HgCd2SeTe2 (space group #36) by HSE06 -> computed maximum gap around the Fermi energy 0.981 eV, computed ε(lowest unoccupied) − ε(highest occupied) 0.981 eV
Zn3Mg2Se3Te2 (space group #8), neutral missing Zn atom (V(Zn)) (site 3 of 3), cell size N_atoms = 30 by GGA-PBEsol -> computed maximum gap around the Fermi energy 1.445 eV, computed ε(lowest unoccupied) − ε(highest occupied) 0.000 eV
Al5Ga2N7 (space group #44), substitutional C on the N site (C(N)) (site 2 of 4), 7.14% C doping by HSE06 -> computed maximum gap around the Fermi energy 1.984 eV, computed ε(lowest unoccupied) − ε(highest occupied) 1.263 eV, total magnetic moment per cell 1 Bohr magnetons, maximum atom-resolved spin moment 0.478 Bohr magnetons
La2GeMoO8 (space group #82) by r2SCANh -> computed maximum gap around the Fermi energy 3.671 eV, computed ε(lowest unoccupied) − ε(highest occupied) 3.671 eV
In2Ga5P2As5 (space group P1), Ge substituting for In (next to 4 As), 1 in 4 by HSE06 -> computed maximum gap around the Fermi energy 0.946 eV, computed ε(lowest unoccupied) − ε(highest occupied) 0.000 eV
monoclinic As2Te3, substitutional Be on the As site (Be(As)) (6-fold site), 12.5% Be doping by HSE06 -> computed maximum gap around the Fermi energy 0.681 eV, computed ε(lowest unoccupied) − ε(highest occupied) 0.000 eV [measured: undoped As2Te3 (alpha, monoclinic, C2/m): band gap = 0.46 eV]
Ga2MnS2Se2 (space group #1), neutral Se antisite on the S site (Se(S)) (site 1 of 2), cell size N_atoms = 35 by GGA-PBEsol -> computed maximum gap around the Fermi energy 0.714 eV, computed ε(lowest unoccupied) − ε(highest occupied) 0.714 eV
K4PbF6 (space group R-3c), neutral Pb vacancy, 44-atom cell by CAM-B3LYP (remark: doubtful) -> computed maximum gap around the Fermi energy 5.208 eV
AuNa3K2O4 (space group #12), neutral interstitial K (K(i)), cell size N_atoms = 30 by GW (G0W0@r2SCAN) -> computed maximum gap around the Fermi energy 1.671 eV, computed ε(lowest unoccupied) − ε(highest occupied) 1.331 eV
wurtzite ZnO (space group P63mc) by HSE06 -> computed maximum gap around the Fermi energy 2.511 eV, computed ε(lowest unoccupied) − ε(highest occupied) 2.511 eV [measured: band gap = 3.2 eV (300 K)]
ramsdellite TiO2 (space group Pnma), Li substituting for Ti, 1 in 8 by HSE06 -> computed maximum gap around the Fermi energy 1.862 eV, computed ε(lowest unoccupied) − ε(highest occupied) 1.862 eV, total magnetic moment per cell 3 Bohr magnetons, maximum atom-resolved spin moment 1.074 Bohr magnetons [measured: undoped TiO2 (anatase, I41/amd): band gap = 3.3 eV (298 K, stated as direct)]
Ga2Te5 (space group I4/m), Sc substituting for Ga, 1 in 8 by GGA-PBEsol -> computed maximum gap around the Fermi energy 0.731 eV, computed ε(lowest unoccupied) − ε(highest occupied) 0.731 eV [measured: Ga2Te5 (I4/m): smallest direct gap = 1.36 eV (film, optical absorption corrected for scattering)]
Hg3Cd4SeTe6 (space group #1), neutral missing Te atom (V(Te)) (site 1 of 6), cell size N_atoms = 28 by GW (G0W0@HSE06) -> computed maximum gap around the Fermi energy 1.293 eV, computed ε(lowest unoccupied) − ε(highest occupied) 1.293 eV
HP-clinoenstatite MgSiO3 by DSH -> computed maximum gap around the Fermi energy 8.896 eV, computed ε(lowest unoccupied) − ε(highest occupied) 8.896 eV [measured: MgSiO3 (enstatite, Pbca): band gap = 8.8 eV (300 K, normal-incidence specular reflectance)]
Pd2Se3, neutral missing Pd atom (V(Pd)) in a sheet, cell size N_atoms = 20 by HSE06 -> computed maximum gap around the Fermi energy 0.678 eV, computed ε(lowest unoccupied) − ε(highest occupied) 0.000 eV
AlGa7P8 (space group #160) by GGA-PBEsol -> computed maximum gap around the Fermi energy 1.444 eV, computed ε(lowest unoccupied) − ε(highest occupied) 1.444 eV
Cd3Mg2Te5 (space group #8), substitutional In on the Cd site (In(Cd)) (site 1 of 3), on 1 of 9 sublattice sites by optPBE-vdW -> computed maximum gap around the Fermi energy 1.041 eV, computed ε(lowest unoccupied) − ε(highest occupied) 0.000 eV [measured: Cd0.6Mg0.4Te (alloy, F-43m): band gap = 2.35 eV (film, 5 K)]
cubic perovskite URbO3, substitutional Tl on the Rb site (Tl(Rb)), on 1 of 7 sublattice sites by r²SCAN -> computed maximum gap around the Fermi energy 1.513 eV, computed ε(lowest unoccupied) − ε(highest occupied) 1.240 eV
Cu2BaS2 (space group #62) by r2SCAN0 -> computed maximum gap around the Fermi energy 2.902 eV, computed ε(lowest unoccupied) − ε(highest occupied) 2.902 eV [measured: band gap = 2.3 eV (α)]
BaLa2PdO5 (space group P4/mbm) by r2SCAN+D3(BJ)-ATM -> computed maximum gap around the Fermi energy 2.848 eV, computed ε(lowest unoccupied) − ε(highest occupied) 2.848 eV
In3BiSe6 (space group #11), substitutional Hf on the Bi site (Hf(Bi)), on 1 of 4 sublattice sites by SCAN+rVV10 -> computed maximum gap around the Fermi energy 1.080 eV, computed ε(lowest unoccupied) − ε(highest occupied) 0.000 eV
Mg2Zn2SeTe3 (space group Pm), Bi substituting for Se, 1 in 4 by r2SCAN+D3(BJ) -> computed maximum gap around the Fermi energy 0.923 eV, computed ε(lowest unoccupied) − ε(highest occupied) 0.000 eV
MgHgSe2 (space group P21/m) by DD-r2SCANH -> computed maximum gap around the Fermi energy 1.495 eV, computed ε(lowest unoccupied) − ε(highest occupied) 1.495 eV
HgSe (space group Pnma) by PBEsol+D3 -> computed maximum gap around the Fermi energy 0.254 eV, computed ε(lowest unoccupied) − ε(highest occupied) 0.254 eV [measured: HgSe (F-43m): band gap = 0.0 eV (zero-gap material)]
Ba4SbTe2Br (space group #139), neutral Sb antisite on the Te site (Sb(Te)), cell size N_atoms = 40 by GGA-PBEsol -> computed maximum gap around the Fermi energy 0.565 eV, computed ε(lowest unoccupied) − ε(highest occupied) 0.000 eV
tetragonal HfSrO3 (space group #140), substitutional Bi on the Hf site (Bi(Hf)), on 1 of 8 sublattice sites by BEEF-vdW -> computed maximum gap around the Fermi energy 2.229 eV, computed ε(lowest unoccupied) − ε(highest occupied) 0.000 eV [measured: undoped HfSrO3 (cubic perovskite, Pm-3m): band gap = 6.1 eV]
TlNaFr2Cl6 (space group #225), substitutional Br on the Cl site (Br(Cl)), 4.17% Br doping by HSEsol -> computed maximum gap around the Fermi energy 2.932 eV, computed ε(lowest unoccupied) − ε(highest occupied) 2.932 eV
GaIn3P4 (space group #115), substitutional B on the Ga site (B(Ga)), on 1 of 4 sublattice sites by HSE06 -> computed maximum gap around the Fermi energy 1.432 eV, computed ε(lowest unoccupied) − ε(highest occupied) 1.432 eV [measured: In0.75Ga0.25P (P63mc): band gap = 1.6 eV (nanostructure, 10 K, photoluminescence assigned to band-to-band emission)]
ZrSnCl6 (space group #148), substitutional Sb on the Sn site (Sb(Sn)), on 1 of 4 sublattice sites by LDA -> computed maximum gap around the Fermi energy 1.887 eV, computed ε(lowest unoccupied) − ε(highest occupied) 0.000 eV
tetragonal MoBaO4, substitutional Na on the Ba site (Na(Ba)), on 1 of 4 sublattice sites by HSE06 -> computed maximum gap around the Fermi energy 4.833 eV, computed ε(lowest unoccupied) − ε(highest occupied) 0.261 eV, total magnetic moment per cell 1 Bohr magnetons, maximum atom-resolved spin moment 0.254 Bohr magnetons [measured: undoped MoBaO4 (scheelite, I41/a): optical gap = 4.47 eV (powder, ball-milled 30 min at 850 rpm, crystallite size 27 nm, UV-Vis absorption)]
SiO2 (space group P212121), Be substituting for Si (site 2 of 2), 6.25% Be by HSE06 -> computed maximum gap around the Fermi energy 4.996 eV, computed ε(lowest unoccupied) − ε(highest occupied) 1.561 eV, total magnetic moment per cell 2 Bohr magnetons, maximum atom-resolved spin moment 0.404 Bohr magnetons [measured: undoped SiO2 (phase not stated): band gap = 9.0 eV (300 K)]
Rb2ZrCl4Br2 (space group I4/m), Hf substituting for Zr, 1 in 4 by evGW@r2SCAN -> computed maximum gap around the Fermi energy 6.769 eV, computed ε(lowest unoccupied) − ε(highest occupied) 6.769 eV [measured: undoped Rb2ZrCl4Br2 (alloy, Fm-3m): optical gap = 3.78 eV (optical band gap)]